Calculated properties

With PBEsol, we obtain for D03 Ni3Sn (external pressure of 8 GPa) a calculated energy gap of 0.0 eV. When Ni3Sn (P63/mmc) at ambient pressure is measured, the band gap is 0 eV (metallic, no gap).
With PBEsol, we obtain for Rb2NaBi in P6_3/mmc (lattice fixed to that of K2NaBi) (remark: doubtful: the gap is so narrow that the bands may be crossed or inverted) a calculated energy gap of 0.1 eV.
Calculations on double perovskite Cs2AgAuCl6 in I4/mmm (uniaxial strain ε = +1.6% along [001]) with B3LYP yield a calculated energy gap of 1.5 eV.
Calculations on Cs2Cu2ZrTe4 in C222 (under biaxial strain of -1.5% in the (001) plane) with revM11 yield a calculated energy gap of 6.2 eV.
With HSE06, we obtain for Pd3Se2 in R32 a calculated energy gap of 0.0 eV.
Calculations on Nb2CN in P-3m1 (+1.5% biaxial strain in (10-10), no Poisson relaxation) with PBEsol yield a calculated energy gap of 0.0 eV.
Calculations on B2 RuAl (sheared by +3% between the [001] and [110] axes) with AM05 yield a calculated energy gap of 0.0 eV. Experimentally, unstrained RuAl (Pm-3m) has a band gap of 0 eV (metallic, no gap).
With PBEsol, we obtain for NaInHfF6 in P312 a calculated energy gap of 4.2 eV.
With rev-vdW-DF2, we obtain for GaBiS in R-3m a calculated energy gap of 0.0 eV.
With ωB97X, we obtain for Hg3S2Te in P63mc a calculated energy gap of 3.4 eV.
With MS2, we obtain for TiSe2 in P4_2/mnm a calculated energy gap of 0.0 eV. Experimentally, TiSe2 (1T, normal state (1x1x1), P-3m1) has a band gap of 0.08 eV (300 K, ARPES).
Calculations on Ir2Pt in P-3m1 with WC yield a calculated energy gap of 0.0 eV.
With HSE06, we obtain for ZnAlGaSe2Te2 in C2 a calculated energy gap of 2.2 eV.
With PBEsol, we obtain for Cu4BeZnGe2Se6Te2 in Pm (under biaxial strain of -0.8% in the (001) plane) a calculated energy gap of 0.0 eV.
With r2SCAN+D3(BJ), we obtain for Sn3Se3S2Te in Cm a calculated energy gap of 0.7 eV.
With HSE12s, we obtain for LiVPtZn in F-43m a calculated energy gap of 0.7 eV.
Calculations on Pt3CuNiAl3 in I4mm (+2% biaxial strain in (100), no Poisson relaxation) with PBEsol yield a calculated energy gap of 0.0 eV.
Calculations on V3As2 in P4/m (-4.5% biaxial strain in (110), no Poisson relaxation) with PBEsol yield a calculated energy gap of 0.0 eV.
With HSE06+D3(BJ), we obtain for VZrPt2S8 in P3m1 a calculated energy gap of 0.0 eV.
With PBEsol, we obtain for Ba3Ag2Bi4 in C2/m a calculated energy gap of 0.0 eV.
With LDA, we obtain for HgF in Fm-3m a calculated energy gap of 0.0 eV.
With HSE06+D3(BJ), we obtain for NaNCO in R-3 a calculated energy gap of 6.4 eV.
Calculations on ZrCo2Sb2 in P-3m1 (external pressure of 3 GPa) with vdW-DF3-opt2 yield a calculated energy gap of 0.0 eV.
With r2SCANh, we obtain for C10H12N2O8S2 in P-1 (under biaxial strain of +1% in the (001) plane) a calculated energy gap of 4.8 eV.
Calculations on MoOBr4 in I4 with HSE06 yield a calculated energy gap of 1.2 eV.
Calculations on ordered TaGa0.75Al0.25 in Pmm2 with HISS+SOC yield a calculated energy gap of 0.0 eV.
Calculations on HfBr2Cl in Amm2 with N12 (remark: doubtful: the gap is so narrow that the bands may be crossed or inverted) yield a calculated energy gap of 0.1 eV.
Calculations on Co3Fe2Pt in P3m1 with HISS yield a calculated energy gap of 0.0 eV.
Calculations on CaAgBr4 in I4/mcm with optB88-vdW yield a calculated energy gap of 0.0 eV.
With HSE06+D3(BJ), we obtain for TiZr3S4Se4 in P3m1 (at 1 GPa) a calculated energy gap of 0.5 eV.
Calculations on a sheet of Ge2SeTe (-1.5% uniaxial strain along a shortest lattice vector) with evGW0@r2SCAN yield a calculated energy gap of 0.9 eV.
With r2SCAN, we obtain for Nb2SiC in P6_3/mmc (under biaxial strain of +2% in the (0001) plane) a calculated energy gap of 0.0 eV.